formula, space group, case, theory, remark, result, measured
KBa2BiO5, Immm, -, GGA-PBEsol, -, electron effective mass 0.72 m₀, -
magnesium telluride (MgTe), F-43m, -, vdW-DF, -, computed E_g 2.52 eV, "band gap = 3.4 eV (zincblende, direct, low temperature)"
wurtzite cadmium monosulfide, -, -2% uniaxial strain along [0001], AM05, doubtful, static dielectric constant ε_0 9.5, "unstrained CdS (P63mc): static permittivity = 9.5 (single crystal, surface-wave substrate)"
Ti3Si4, I4/mmm, on the lattice of W3Si4, WC, -, computed E_g 0.00 eV, -
NbSe2Cl2, C2/m, -, optB88-vdW, -, ΔE_f -1.08 eV/atom, -
B5P2AsSb2, R3m, -, r2SCAN meta-GGA, -, computed E_g 0.53 eV, -
SC16 gallium monoarsenide, -, +2% uniaxial strain along [001], GFN1-xTB (tight binding), without LO-TO splitting, highest optical phonon frequency at Γ 228 cm^-1, unstrained GaAs (F-43m): highest zone-centre phonon = 267.5 cm⁻¹ (zone-centre TO phonon)
tungsten diarsenide (WAs2), C2/m, +2.4% biaxial strain in the (010) plane, GGA-PBEsol, -, lowest q = 0 optical phonon frequency ν_opt (minus sign if imaginary) 109.6 cm^-1, -
Al7As5Sb2, I-4m2, -, PET-OMat-S (machine-learned potential), -, bulk modulus B_0 61 GPa, -
MgRuGa, Pmmm, +1.6% biaxial strain in the (100) plane, vdW-DF-C09, -, lowest q = 0 optical phonon frequency ν_opt (minus sign if imaginary) 140.9 cm^-1, -
zinc monoxide (ZnO), F-43m, -, r2SCAN0, -, computed minimum direct band gap 3.375 eV, band gap = 3.27 eV (zinc blende)
c-boron monoarsenide, -, -1% biaxial strain in the (110) plane, PET-OMat-S (machine-learned potential), -, lowest q = 0 optical phonon frequency ν_opt (minus sign if imaginary) 693.1 cm^-1; orientation-averaged phonon thermal conductivity at 300 K 1082 W/(m K); mean κ_lat of the monoisotopic crystal at T = 300 K 1226 W/(m K), unstrained BAs (F-43m): thermal conductivity = 1320 W/(m K) (295 K)
B8P5Sb3, Pm, -, PET-OMAD-S (machine-learned potential), -, volume per atom 13.7 Å³/atom, -
Ga3AlBP5, R3m, "-2.25% uniaxial strain along [11-20], other dimensions held", PET-MAD-S 1.6+D3(BJ) (machine-learned potential), -, strain energy 5.223 meV/atom; tension-positive uniaxial stress -4.177 GPa, -
RuAl5, I4/mcm, on the lattice of CoAl5, GGA-PBEsol, -, resistivity ρ at 300 K 32.3 μΩ·cm, -
BaAlSnH, P3m1, -, GGA-PBEsol, doubtful, static dielectric constant ε_0 20.7, -
MoCu2Au2, P-3m1, -, r2SCAN meta-GGA, -, volume per atom 15.1 Å³/atom, -
GeSi4C5, P3m1, -, GGA-PBEsol, -, birefringence n_∥ − n_⊥ relative to the optic axis 0.049, -
Zr2N2O, I4/mmm, -, SevenNet-l3i5 (machine-learned potential), -, Voigt–Reuss–Hill shear modulus 31.88 GPa; E_VRH 88.98 GPa; C11 162.6 GPa; C12 121.5 GPa; C13 124.1 GPa; C33 236.2 GPa, -
In4AlGaAs4Sb2, P1, -, r2SCAN meta-GGA, -, volume per atom 28.5 Å³/atom, -
HfPb3O8, Immm, -, r2SCAN meta-GGA, -, computed E_g 0.44 eV, -
SrHg, Pm-3m, -, GGA-PBEsol, without LO-TO splitting, highest optical phonon frequency at Γ 91 cm^-1, -
cristobalite-type aluminium orthophosphate, I-4, -3% biaxial strain in the (001) plane, r2SCAN+rVV10, -, strain energy 3.631 meV/atom; average in-plane stress (σ_xx + σ_yy)/2 (tensile > 0) -0.951 GPa, -
RuRh3, I4/mmm, -, GGA-PBEsol, -, volume per atom 13.5 Å³/atom, -
KRbI2BrCl, P1, -, DFT-LDA, doubtful, harmonic mean of the directional hole effective masses 2.008 m₀, -
SnFe3Ge2, P6/mmm, -, r2SCAN meta-GGA, -, electronic DOS in a window of about ±0.2 eV centered on the Fermi energy 0.540 states/eV per atom; spin polarization near E_F -3.06 %; largest single-site spin moment (m_max) 2.407 μ_B, -
Ca8Zn3Ag, P422, -, HSE06 hybrid DFT, -, volume per atom 32.2 Å³/atom, -
Li2InGaS3Se, P1, -, PET-OMat-S+D3(BJ) (machine-learned potential), -, bulk modulus B_0 44 GPa, -
Ba3STe2, I4/mmm, -, GGA-PBEsol, without LO-TO splitting, highest optical phonon frequency at Γ 182 cm^-1, -
BaRu2GeP, I4mm, -, MS-PBEl, -, electronic DOS in a window of about ±0.2 eV centered on the Fermi energy 0.441 states/eV per atom, -
B19 TiAu, Pmma, +1% biaxial strain in the (001) plane, r2SCAN+SOC, -, computed E_g 0.00 eV, -
HfZnGa2, P4/mmm, -, HSE06 hybrid DFT, -, bulk modulus B_0 110 GPa, -